We ran PET-OMAD-S (machine-learned potential) on ordered GaP₀.₂₅As₀.₅Sb₀.₂₅ (#160) and found that its elastic stiffness constant C44 is 31.51 GPa.
We ran GGA-PBEsol on ordered In₀.₄Ga₀.₄Al₀.₂P (#8) ((010) plane strained biaxially by +1%) and found that its unit-cell edge length a is 13.31 Å, its lattice constant b is 3.942 Å, its lattice parameter c is 9.822 Å, its mass per unit volume is 4.079 g/cc, its average nearest-neighbor distance is 2.404 Å and its shortest P nearest-neighbour distance is 2.357 Å.
We ran GGA-PBEsol on Mg₃CdZn₂O₆ (#156) (at p = 7.5 GPa) and found that its volume is 9.6 Å³ per atom.
When ordered In₀.₇₅Ga₀.₂₅Se₀.₇₅S₀.₂₅ (#156) ((0001) plane strained biaxially by +0.5%) is calculated with PET-OMAD-S+D3(BJ) (machine-learned potential), the E_strain is 0.363 meV per atom and the ⟨σ_∥⟩ (tension positive) is 0.447 GPa.
When ScIn₃B₃ (#160) is calculated with PET-OMat-S (machine-learned potential), the bulk modulus is 58 GPa.
We ran LDA on wurtzite zinc monoxide (#186) and found that its volume is 11.3 Å³ per atom. As measured, it has a volume of 11.90 Å³/atom (293 K, diffraction).
We ran PBEsol+D3(BJ)-ATM on ordered Ge₀.₅Si₀.₅C (#187) (-1% uniaxial deformation along [0001]) and found that its total (electronic + ionic) dielectric constant is 23.8.
When ErNb (#187) is calculated with revPBE, the magnetic moment is 1.32 μB/atom.
We ran PET-MAD-S 1.6 (machine-learned potential) on ZB indium monophosphide (+0.75% uniaxial deformation along [110]) and found that its volume is 25.8 Å³ per atom. When unstrained InP (F-43m) is measured, the volume is 25.41 Å³/atom (diffraction).
We ran GGA-PBEsol on a sheet of SrHfTe6 (+1% biaxial strain in its plane) (remark: doubtful) and found that its vacuum work function is 5.14 eV.
We ran HSE03 on a sheet of WSSe (+1% biaxial strain in its plane) (remark: doubtful) and found that its E_vac − E_CBM is 3.46 eV.
We ran vdW-DF-C09 on Ga2AlP3 (Imm2) and found that its minimum optical phonon frequency ω_min at the Γ point (imaginary modes negative) is 97.35 1/cm.
We ran r²SCAN on Nb3V2CN4 (Amm2) and found that its formation energy per atom is -1.10 eV per atom.
When BaTi₂SnO₆ (#123) is calculated with MACE-MPA-0+D3(BJ) (machine-learned potential), the bulk modulus is 182 GPa.
When divanadium nitride (V₂N) (#136) is calculated with SCAN, the formation energy per atom is -1.02 eV per atom. Measurements on V2N (P-31m) find a formation enthalpy of -264.5 kJ/mol (298 K).
We ran GGA-PBEsol on Rb₂Pd₃Se₄ (#70) and found that its maximum distance from Se to its first-shell neighbors is 2.460 Å.
When a sheet of SrBiSe2F is calculated with LDA, the conduction-band effective mass is 0.10 m_e.
When ordered PbZr₀.₅Ti₀.₅O₃ (#25) (uniaxially strained by +2% along [001], zero transverse strain) is calculated with GGA-PBE, the average nearest-neighbor distance is 2.043 Å, the shortest Pb nearest-neighbour distance is 2.485 Å and the maximum distance from Pb to its first-shell neighbors is 2.552 Å.
We ran Stillinger-Weber (force field) on HgZn3S2Se2 (Cm) (+1.5% uniaxial strain along [100]) and found that its volume is 22.7 Å³ per atom.
We ran HSEsol on Cs2TiF6 (P-3m1) (on the lattice of Tl2TiF6) and found that its calculated band gap is 6.95 eV.
When As₂Pb₂O₇ (#227) is calculated with GGA-PBE, the volume is 13.0 Å³ per atom.
When Mg4CuO5 (I4/m) is calculated with MACE-MPA-0 (machine-learned potential), the bulk modulus is 156 GPa.
We ran PBEsol+U on a sheet of CrSBr (+1.2% uniaxial strain in its plane, at right angles to a shortest lattice vector) and found that its ionization potential is 6.46 eV.
When CoPd (P4/mmm) (spins ferromagnetic) is calculated with GGA-PBE, the magnetic moment is 1.12 μB/atom. Measurements on CoPd (alloy, Fm-3m) find a saturation moment per atom of 1.165 μB (magnetic induction).
When Rb₂Na₂PBr (#99) is calculated with GGA-PBE, the mass per unit volume is 2.672 g/cc, the average nearest-neighbor distance is 3.113 Å, the unit-cell edge length a is 5.081 Å, the lattice parameter c is 7.892 Å and the average distance from the Rb site to its first coordination shell is 3.857 Å.
When YHgV₃O₈ (#36) is calculated with PBE+U, the volume is 13.0 Å³ per atom.
When ordered In₀.₅Sc₀.₂₅Al₀.₂₅N (#8) (-1% uniaxial deformation along [100]) is calculated with r²SCAN, the maximum distance from Sc to its first-shell neighbors is 2.155 Å and the average lateral strain is 0.305 %.
We ran TPSS on Hf₆CN₅ (#12) (+1.6% uniaxial deformation along [100]) and found that its D(E) averaged from about 0.4 eV below to about 0.4 eV above E_F is 0.255 states/eV per atom.
We ran WC on ZrSnC₂ (#115) and found that its direction-averaged hole mass m_h (harmonic mean) is 0.552 m_e.
When InGaS₃ (#194) is calculated with WC (remark: doubtful: it includes the strain energy of another functional's geometry), the formation energy per atom is -0.63 eV per atom.
We ran PET-OMat-S (machine-learned potential) on Hf3Zr3Al6C10 (P3m1) (at 2.5 GPa) and found that its volume is 12.0 Å³ per atom.
When ordered Hf₀.₂₅Zr₀.₇₅O₂ (#25) (+3% equibiaxial strain in (001), other strain components zero) is calculated with PET-MAD-S 1.6 (machine-learned potential), the E_strain is 35.69 meV per atom and the ⟨σ_∥⟩ (tension positive) is 15.86 GPa.